Calculations on the Mg-Y-Sn compound Mg2Y3Sn (P-3m1, trigonal) with PET-OMAD-S (machine-learned potential) (remark: without LO-TO splitting) yield a highest zone-center phonon of 227 cm-1.
Calculations on the Nb-Pt-Cu-Ni compound Nb6Pt3CuNi2 (C2/m, monoclinic) with DFT (LDA) yield a density of states within about 0.4 eV of the Fermi level of 0.713 states/eV per atom.
With r2SCAN+SOC, we obtain for Al6AsPS4 (C2/m, monoclinic) a formation energy of -0.57 eV/atom.
Calculations on the Ti-Mo-Pt compound TiMo2Pt (F-43m, cubic) with MACE-MPA-0 (machine-learned potential) yield a volume of 15.6 Å³/atom.
Calculations on ordered V2Si0.5Sn0.5C (P-6m2, hexagonal) with DFT-PBEsol yield a lowest optical phonon at the zone centre (negative if imaginary) of 91.71 cm⁻¹.
With MACE-MPA-0 (machine-learned potential), we obtain for Ga3AlAs2Sb2 (Pmm2) a formation energy of -0.25 eV/atom.
Calculations on Cu2CdPbTe4 (I-42m) with DFT-r2SCAN yield a density of 6.379 g/cm³, a mean distance to the nearest neighbour of 2.659 Å, a lattice constant a of 6.300 Å, a lattice constant c of 12.55 Å and a mean distance from the Pb site to its 4 nearest neighbours of 2.924 Å.
Calculations on CuSiPS (R3m, rhombohedral) with SCAN yield a calculated smallest direct gap of 1.193 eV.
With DFT-HSE06, we obtain for the barium hafnium oxide Ba3Hf2O7 (I4/mmm, tetragonal) (+1.5% biaxial strain in the (100) plane, other dimensions held) a calculated band gap of 5.07 eV.
Calculations on monoclinic Cu2SiS3 (Cc) (+3.6% uniaxial strain along [001]) with vdW-DF3-opt1 yield a calculated band gap of 0.89 eV. As measured, unstrained Cu2SiS3 (Cc) has a band gap of 2.56 eV (powder).
With DFT-HSE06, we obtain for ordered Ga0.5Al0.5As (R-3m, rhombohedral) a calculated band gap of 0.00 eV.
With DFT-PBEsol, we obtain for Mo2Ag2Cu (I4mm) a volume of 14.9 Å³/atom.
Calculations on the Ca-Pt-Ga-Al compound CaPtGaAl2 (I4mm, tetragonal) with PET-OMat-S (machine-learned potential) yield a shear modulus (Hill average) of 32.62 GPa, a Young's modulus (Hill average) of 86.16 GPa, an elastic constant C11 of 106.1 GPa, an elastic constant C12 of 54.67 GPa, an elastic constant C13 of 68.29 GPa and an elastic constant C33 of 139.2 GPa.
Calculations on the Cd-Pd-Ni-In compound CdPdNiIn (F-43m, cubic) with DFT-HSE06 (remark: without LO-TO splitting) yield a highest zone-center phonon of 167 cm-1.
With DFT-HSE06, we obtain for orthorhombic CdP2 a lowest optical phonon at the zone centre (negative if imaginary) of 59.74 cm⁻¹.
With rVV10, we obtain for LuFClI (R3m, rhombohedral) a formation energy of -2.72 eV/atom.
With r2SCAN+D3(BJ), we obtain for Ta2NbAsSb2 (Amm2, orthorhombic) a volume of 19.6 Å³/atom.
With DFT-HSE06, we obtain for the Lu-Ti-Ga compound LuTi2Ga4 (I4/mmm, tetragonal) (+1.2% uniaxial strain along [001]) a calculated band gap of 0.00 eV.
With HISS, we obtain for the lanthanum magnesium zinc nitride La2MgZnN (P4/mmm, tetragonal) (at 3 GPa) a calculated band gap of 0.00 eV.
With vdW-DF-cx, we obtain for BaSiF6 (Fm-3m) a lowest optical phonon at the zone centre (negative if imaginary) of -61.10 cm⁻¹.
Calculations on B5N2Sb2As (Cm, monoclinic) with DFT-r2SCAN yield a volume of 11.8 Å³/atom.
Calculations on ZnAl3 (C2/m) with DFT-r2SCAN yield a lattice constant a of 9.321 Å, a lattice constant b of 2.806 Å, a lattice constant c of 4.862 Å, a density of 3.881 g/cm³, a mean distance to the nearest neighbour of 2.796 Å and a β of the conventional cell of 100.1 °.
With r2SCAN+rVV10, we obtain for the Co-Ag compound Co2Ag3 (R-3m, rhombohedral) a formation energy of 0.36 eV/atom.
Calculations on ordered Cd0.75Zn0.25S (Amm2, orthorhombic) with DFT-PBEsol yield a volume of 23.2 Å³/atom.
Calculations on the cesium bismuth oxide Cs2Bi2O5 (P1, triclinic) (-0.75% uniaxial strain along [100]) with HSEsol yield a calculated band gap of 2.37 eV.
Calculations on the Ta-Au compound Ta3Au2 (I4/mmm, tetragonal) with HSE12 yield a density of states within about 0.2 eV of the Fermi level of 0.412 states/eV per atom.
With PET-MAD-S 1.6 (machine-learned potential), we obtain for MgZnO2 (R-3m) (+1.8% shear strain between [0001] and [11-20]) an energy relative to the unstrained cell of 0.737 meV/atom and a shear stress of 1.364 GPa.
Calculations on YScV2O8 (I-4) (+1.5% biaxial strain in the (001) plane) with DFT-PBEsol yield an energy relative to the unstrained cell of 4.412 meV/atom and a mean in-plane stress, positive in tension of 4.189 GPa.
Calculations on the cesium magnesium phosphide CsMg4P3 (P4/mmm, tetragonal) with DFT (LDA) yield a calculated band gap of 1.21 eV.
Calculations on the zirconium gold indium nitride Zr4AuInN2 (P-6m2, hexagonal) with MS-B86bl yield a formation energy of -1.10 eV/atom.
Calculations on Ca4Pt2FeNiN2 (I4/mmm, tetragonal) (+1.6% biaxial strain in the (001) plane) with DFT-HSE06 (remark: doubtful) yield a magnetic moment of 0.19 μB/atom.
With DFT-PBEsol, we obtain for ZnInGaSe4 (I-4) a calculated smallest direct gap of 0.946 eV.